Simulation summary

trigonal NaLiS2 (space group P3m1) / GW (G₀W₀@PBE) / calculated minimum direct band gap: 2.737 eV
hexagonal Ti4ZnSnN2 (space group P-6m2), under biaxial strain of +0.5% in the (0001) plane / optB86b-vdW / atomic volume: 13.7 Å³ per atom
rhombohedral CdZnSeTe (space group R3m) / r2SCAN / atomic volume: 28.7 Å³ per atom
α-GeTe (space group R3m) / LDA / polycrystalline shear modulus in the Voigt-Reuss-Hill approximation: 35.81 GPa / Young's modulus E in the Hill approximation: 86.06 GPa / elastic stiffness c11: 112.8 GPa / elastic stiffness c12: 20.21 GPa / elastic stiffness c13: 28.90 GPa; vs measured: shear modulus 23.4 GPa (ultrasonic pulse-echo time of flight), Young's modulus 58.5 GPa (rhombohedral, ceramic, 300 K, derived from ultrasonic sound velocities)
orthorhombic InAl3P2As2 (space group Pmm2), -1.6% strain applied along the [100] axis / r2SCAN / maximum first-shell bond length around arsenic: 2.588 Å / ⟨ε⊥⟩: 0.401 %
trigonal CoPd2Sb (space group P-3m1) / PBE / lattice parameter a: 4.349 Å / lattice constant c: 8.211 Å
monoclinic ZrSn2PtSe8 (space group C2/m) / WC (remark: doubtful: it includes the strain energy of another functional's geometry) / ΔHf: -0.55 eV atom⁻¹
KLaTe2 (space group R-3m) / SevenNet-0 (machine-learned potential) / ΔHf: -1.54 eV atom⁻¹
tetragonal titania (space group P42/nmc) / PET-OMAD-S (machine-learned potential) / atomic volume: 9.6 Å³ per atom; vs measured: TiO2 (P42/mnm): volume 10.39 Å³/atom (diffraction)
orthorhombic InGa2P3 (space group Imm2) / GW (G₀W₀@PBEsol) / calculated minimum direct band gap: 1.711 eV
rhombohedral PbZnSe2 (space group R-3m) / MACE-MPA-0 (machine-learned potential) / ΔHf: -0.46 eV atom⁻¹
orthorhombic WMo3S8 (space group Pmm2), under biaxial strain of -2% in the (010) plane / HSE06@PBE / calculated energy band gap: 1.34 eV